{"compound": "cubic HfMg4SiO8", "space_group": "F-43m", "method": "GGA-PBEsol", "volume [Å³ per atom]": 10.5}
{"compound": "hexagonal Zn3Ni2Zr", "space_group": "P6/mmm", "method": "LDA", "volume [Å³ per atom]": 13.3}
{"compound": "orthorhombic Bi3Sn2Au6Sb", "space_group": "Amm2", "method": "r²SCAN", "volume [Å³ per atom]": 24.4}
{"compound": "monoclinic SnRu2MnSc2", "space_group": "C2/m", "method": "GGA-PBEsol", "volume [Å³ per atom]": 16.1}
{"compound": "orthorhombic ordered Hg0.75Zn0.25S0.5Te0.5", "space_group": "Pmm2", "system": "-2.4% biaxial strain parallel to (001)", "method": "r²SCAN", "volume [Å³ per atom]": 28.3}
{"compound": "trigonal Mg2CaAsSb", "space_group": "P3m1", "method": "PBEsol+D3", "volume [Å³ per atom]": 24.6}
{"compound": "CsRbHOBr", "space_group": "Cm", "method": "SevenNet-l3i5 (machine-learned potential)", "volume [Å³ per atom]": 31.2}
{"compound": "cubic InCu2Zr", "space_group": "Fm-3m", "method": "rMS-RPBEl", "volume [Å³ per atom]": 16.3, "lab value": "volume = 16.15 Å³/atom (diffraction)"}
{"compound": "rhombohedral MgI2", "space_group": "R-3m", "method": "optPBE-vdW", "volume [Å³ per atom]": 35.9, "lab value": "MgI2 (P-3m1): volume = 34.18 Å³/atom (150 K, diffraction)"}
{"compound": "Hg4Se3S", "space_group": "Amm2", "system": "at 2 GPa", "method": "r²SCAN", "volume [Å³ per atom]": 28.9}
{"compound": "monoclinic AcSr2NaTe2Se2", "space_group": "P2/m", "system": "+3% [010] uniaxial strain", "method": "PET-OMat-S (machine-learned potential)", "volume [Å³ per atom]": 34.7}
{"compound": "tetragonal Cd4CsP2As", "space_group": "P4/mmm", "method": "LDA", "volume [Å³ per atom]": 25.1}